Li2HgGeS2Se2 (Fmm2, orthorhombic), (001) plane strained biaxially by -2%; r²SCAN; volume 23 Å³/atom
Sr2PtNiO6 (R-3); PBEsol+DMFT; calculated electronic band gap 0.0 eV
Ti3Al (Pm-3n, cubic), constrained to the V3Al lattice; r²SCAN+SOC; DOS near E_F (about ±0.2 eV) 1.103 states/eV per atom
LaTiAl2O6 (P4/mmm, tetragonal); HSE06; maximum local spin moment 0.941 μ_B
LiBC (P63/mmc, hexagonal); PET-OMAD-S (machine-learned potential); volume 7 Å³/atom
Ti2SiMoC4 (P3m1, trigonal); v2-sregTM; DOS near E_F (about ±0.2 eV) 0.284 states/eV per atom
Cr2AuN (Pmmn); r²SCAN (remark: not the ground state; doubtful); DOS near E_F (about ±0.2 eV) 0.828 states/eV per atom
BaCuTeO6 (P-31c, trigonal); r²SCAN; heat of formation -1.4 eV atom⁻¹
C26H18Se2 (P-1), at 4 GPa; HSE06+D3 (remark: doubtful); orientationally averaged effective hole mass (harmonic average) 2.451 m0
C18H10Cl2N2O4 (P21/c); r²SCAN+D3(BJ); unit-cell edge length a 12.03 Å; c 17.46 Å; calculated density 1.802 g/cm³; mean nearest-neighbor separation 1.202 Å; β angle of the conventional unit cell 114.2 deg; shortest C nearest-neighbour distance 1.080 Å
Fe2Ir2Pd3 (R3m, rhombohedral); HSE06; calculated electronic band gap 0.0 eV
Y2W (I4/mmm, tetragonal); r²SCAN+SOC (remark: doubtful: it includes the strain energy of another functional's geometry); heat of formation 0.5 eV atom⁻¹
Zn4InAlO7 (P63/mmc, hexagonal); MACE-MPA-0 (machine-learned potential); volume 12 Å³/atom
Cu2AsCl (P3m1, trigonal), at 1.5 GPa; PBEsol; DOS near E_F (about ±0.2 eV) 0.371 states/eV per atom; mean magnitude of the group velocity on the Fermi surface 5.009 10⁵ m/s
rock-salt InN (Fm-3m, cubic); LDA; volume 12 Å³/atom [measured: InN (P63mc): volume = 15.39 Å³/atom (diffraction)]
MoPt4Ni4 (I4/mmm, tetragonal); TM; DOS near E_F (about ±0.2 eV) 1.250 states/eV per atom